Computed values

ordered SnS₀.₅Se₁.₂₅Te₀.₂₅ in P3m1 | r²SCAN+D3(BJ) | volume 26 A^3/atom
TiNb3Co8 in P3m1 | GGA-PBEsol | volume 12 A^3/atom
Fe₃CoMn₂ in C2/m, -1.6% biaxial strain in the (001) plane | GGA-PBEsol (remark: doubtful) | volume 10 A^3/atom
ordered CdSe₀.₈Te₀.₂ in R3m, +0.5% biaxial strain in the (11-20) plane | PET-MAD-S 1.6 (machine-learned potential) | volume 30 A^3/atom
Al₇P₂NSb₄ in R3m | PET-OMat-S (machine-learned potential) | volume 24 A^3/atom
Ba2ScTaO6 in P4/mmm | GGA-PBEsol | volume 14 A^3/atom
Mg₂LaZnAs₃ in P6₃/mmc | r²SCAN | volume 25 A^3/atom
ordered Mg₀.₂₅Cd₀.₅Hg₀.₂₅S in I4̄2m, +1.6% uniaxial strain along [100] | MACE-MPA-0 (machine-learned potential) | volume 26 A^3/atom
Rh₅Co in P3̄m1, -0.5% biaxial strain in the (0001) plane | r²SCAN (remark: doubtful) | volume 13 A^3/atom
Pt₂CuAl in P2/m | EAM (force field) (remark: doubtful: it relaxed to a cell whose proportions differ from the given one's by over 8%) | volume 14 A^3/atom
wolframite-type ZnWO₄, at 10 GPa | MACE-MPA-0+D3(BJ) (machine-learned potential) | volume 11 A^3/atom [observed: ZnWO4 (P2/c) at ambient pressure: volume = 11.03 Å³/atom (diffraction)]
Ti3MoSi4C8 in R3m, at 6 GPa | r²SCAN | volume 11 A^3/atom
FePt₂Ni₆ in C2/m | EAM (force field) | volume 12 A^3/atom
In₄SnSb₂Se in Fmm2 | GGA-PBEsol | volume 34 A^3/atom
ordered Mg₀.₄Cd₀.₆Se₀.₆Te₀.₄ in R3m, -4.5% biaxial strain in the (10-10) plane | r²SCAN | volume 29 A^3/atom
Pt₃Ag₅ in R3̄m | LDA | volume 15 A^3/atom